Calculated properties

r²SCAN gives a (101)-oriented surface of AlFe (space group No. 123) an E_ads(F) from r2SCAN of -1.312 eV.

GGA-PBEsol gives Sc5Te2 (space group Cmcm) a formation energy from the elements of -0.73 eV/atom.

r²SCAN gives Ta4NiGe (space group P4/mcc) a compression modulus of 222 GPa.

r²SCAN predicts that Cu2N4Sr5 (space group No. 130) has a mean atomic volume of 21.1 Å³/atom.

HSE gives MnGe2Se4 (space group C2/m) a calculated energy gap of 1.21 eV.

RPBE predicts that a (112)-oriented surface of BiCu2RaSb (space group No. 129) (slab: large) has a sulfur adsorption energy calculated with the RPBE functional of -0.89 eV.

r2SCAN+rVV10 gives a (100)-oriented surface of Au2STe (space group No. 8) a specific surface energy of 0.30 J m-2.

HSE gives Nd4Cu2O7 (space group C2/m) (remark: 4f levels left out) a calculated energy gap of 3.21 eV.

r²SCAN predicts that Bi2Th (space group No. 62) has a mean atomic volume of 32.4 Å³/atom. Measurements on Bi2Th (P4/nmm) find a volume of 31.27 Å³/atom (diffraction).

r2SCAN+U gives As2FeNaO7 (space group No. 14) a rigidity modulus of 38 GPa and a modulus of elasticity in tension of 97 GPa.

HSE gives Ca4O19Ta6 (space group No. 197) a calculated energy gap of 4.32 eV.

r2SCAN+U+rVV10 gives O1-NiO2 (space group P-3m1) a D_calc of 5.21 g/cm³ and an E_hull (compound itself excluded from the hull) of 156 meV per atom.

HSE predicts that spinel AgIn5S8 has a calculated energy gap of 0.95 eV. When AgIn5S8 (cubic spinel, Fd-3m) is measured, the band gap is 1.8 eV (300 K, direct).

r²SCAN predicts that H in an interstitial position in As6Nd2Pd21 (space group No. 225) (remark: 4f moments left out) has a binding energy of an extra hydrogen atom to the host lattice of -0.24 eV, an excess volume of the cell with one added H atom over the pristine cell of 3.4 Å^3 and a Δμ_tot of the cell upon incorporation of a single H atom of 0.00 Bohr magnetons.

HSE predicts that half-Heusler LiMgP has a calculated direct band gap of 3.32 eV.

r²SCAN predicts that H9Na3Pd4 (space group No. 166) has a formation energy from the elements of -0.25 eV/atom.

r²SCAN predicts that the (151) surface of La2Sn5 (space group Cmmm) has a work function Φ of 3.55 eV.

r²SCAN gives the (2-10) surface of CrHf15O32 (space group P1) (remark: may be polar) a specific surface energy of 1.51 J m-2.

r²SCAN gives the (0001) surface of Al3SiCN3 (space group P3m1) (remark: may be polar) a specific surface energy of 3.49 J m-2.

r²SCAN predicts that a (110)-oriented surface of BFe2Ni (space group No. 62) has a specific surface energy of 2.58 J m-2.

r2SCAN+D4 predicts that Br2CTb2 (space group No. 166) has a compression modulus of 36 GPa.

r²SCAN predicts that Nb2O6Sc (space group No. 14) has a D_calc of 5.08 g/cm³, an E_hull (compound itself excluded from the hull) of 45 meV per atom, an atomisation energy per atom of 6.88 eV/atom and a DOS at the Fermi level of 0.33 per eV per atom.

the study of adsorption in HSE06 (starting from r2SCAN's structures) gives the (131) surface of TiTaB3 (space group Cmcm) a CO adsorption energy (HSE06) of -2.021 eV.

GGA-PBEsol gives a (110)-oriented surface of α-Si2W a work function Φ of 4.38 eV. When Si2W (I4/mmm) is measured, the work function is 4.7 eV (300 K).